Computed values

Formula, Space group, Case, measured, Theory, Remark, WF [eV]
CuS2, "Pa-3, no. 205", "(001)-oriented surface, film 5.7 angstroms in thickness", -, r2SCAN+rVV10, -, 5.47
Co3Pd, Imm2, "(100) surface, 5.1 Å film", -, r2SCAN meta-GGA, -, 4.44
MnP-type PdSn, -, "(100)-oriented surface, film 12.2 angstroms in thickness", -, r2SCAN meta-GGA, -, 4.45
GeSi4C, P3m1, "(11-20) surface, 7.3 Å film", -, GGA-PBE, -, 4.83
ordered NbW0.5Mo0.5, "Cmm2, no. 35", "(010)-oriented surface, film 4.6 angstroms in thickness", -, GGA-PBEsol, -, 4.19
NaBi, -, "(110) film, about 12 Å thick ({100} on the underlying cubic axes), with Ag for the outermost Na", -, PW91, -, 4.22
ScSe, -, "(001) film, about 8 Å thick, with Mn for the outermost Sc", -, GGA-PBEsol, -, 4.12
Sr, -, "(311)-oriented film, approximately 8 Å thick", -, GGA-PBE, -, 2.48
In, R-3m, "(10-11) surface, 8.6 Å film", "In (I4/mmm): work function 4.09 eV (polycrystal, photoelectric effect)", WC, -, 3.95
C54 TiSi2, Fddd, "(100) surface, 4.8 Å film", TiSi2 (Fddd): work function 3.95 eV, DFT-LDA, -, 4.15
ordered Ta0.5Nb0.5C, "P-6m2, no. 187", "(11-20)-oriented surface, film 3.7 angstroms in thickness", -, PBEsol+SOC, -, 4.01
TiSnO4, -, "(010)-oriented film, thickness ≈ 10 Å, indexed as {110} in the underlying tetragonal cell, Se substituted for the outermost O", -, GGA-PBE, -, 5.51
Ta2NbC3, I4/mmm, "(001) surface, 13.3 Å film", -, GGA-PBEsol, -, 3.81
CoPtAl2, "P4/mmm, no. 123", "(110)-oriented surface, film 8.5 angstroms in thickness", -, DFT-LDA, -, 4.97
PtSe2, -, "Sb substituting for Se in a sheet, 7.14% Sb", -, GGA-PBEsol, doubtful, 5.50
alpha-Fe, -, "(110)-oriented surface, film 9.9 angstroms in thickness", "work function 5.05 eV (bcc, single crystal, (110) face)", RPBE, -, 4.65
W2MoSi6, C222, "(001) surface, 19.9 Å film", -, GGA-PBE, -, 4.25
WMo2Ni2, "C2/m, no. 12", "(100)-oriented surface, film 15.9 angstroms in thickness", -, GGA-PBE, -, 4.25
NbSiC2, R3m, "(11-20) surface, 9.6 Å film", -, GGA-PBEsol, -, 4.00
CsCl-type NiAl, -, "(110)-oriented surface, film 10.0 angstroms in thickness", "work function 4.81 eV (CsCl structure (B2), (110) face, photoemission low-energy cutoff)", DFT-LDA, -, 4.96
ordered SnSe0.5Te0.5, "R-3m, no. 166", "(11-20)-oriented surface, film 6.5 angstroms in thickness", -, GGA-PBE, -, 4.27
Ta, -, "(001)-oriented film, approximately 13 Å thick", -, GGA-PBE, -, 3.84
V2Cl, "C222, no. 21", "(001)-oriented surface, film 23.0 angstroms in thickness", -, DFT-LDA, -, 4.88
FeCoSi4, R-3m, "(11-20) surface, 5.7 Å film", -, GGA-PBEsol, doubtful, 4.89
MgTiCu2, "P4/mmm, no. 123", "(110)-oriented surface, film 4.4 angstroms in thickness", -, GGA-PBE, -, 3.93
Cs, -, "(110) film, about 8 Å thick, with Cd for the outermost Cs", -, GGA-PBEsol, -, 2.97
TiWAgCu2, "I4mm, no. 107", "(110)-oriented surface, film 3.8 angstroms in thickness", -, GGA-PBEsol, -, 4.24
ordered In0.5Al0.5As, "P-3m1, no. 164", "(10-10)-oriented surface, film 10.0 angstroms in thickness", -, GGA-PBEsol, -, 5.11
NbTi, "Cmmm, no. 65", "(100)-oriented surface, film 8.1 angstroms in thickness", -, rev-vdW-DF2, -, 3.75
1T-PtTe2, -, "(10-10)-oriented surface, film 10.5 angstroms in thickness", "PtTe2 (1T, P-3m1): work function 4.65 eV (single crystal, (001) face, ultraviolet photoelectron spectroscopy)", GGA-PBE, -, 4.82
B20 NiSi, -, "(001)-oriented surface, film 8.9 angstroms in thickness", NiSi (Pnma): work function 4.84 eV (approximate value), GGA-PBEsol, -, 4.78
MgHg2, C2/m, "(001) surface, 6.8 Å film", -, r2SCAN meta-GGA, -, 3.98